sodium tantalum nitride (NaTa<sub>3</sub>N<sub>5</sub>) in Cmcm was studied in DFT (r2SCAN), where its mean atomic volume equals 11.8 Å^3/atom. When NaTa3N5 (Cmcm) is measured, the volume is 11.69 Å³/atom (diffraction). Within r2SCAN + SOC, AgInTeS in Cc (remark: The undoped crystal's own electrons and holes change the coefficient by 10 μV/K or more up to 10¹⁹ per cm³ at 900 K, and the second set's often at heavier doping and lower temperature too. Those values, of which some even have their sign reversed, hang on the gap, and on giving electrons and holes the same relaxation time. r2SCAN usually makes a gap too narrow. HSE06 gives these bands a gap of 1.09 eV) is found to have an intrinsic S at T = 600 K (DOS scattering model) of -531 μV/K and an intrinsic S at T = 900 K (DOS scattering model) of -343 μV/K.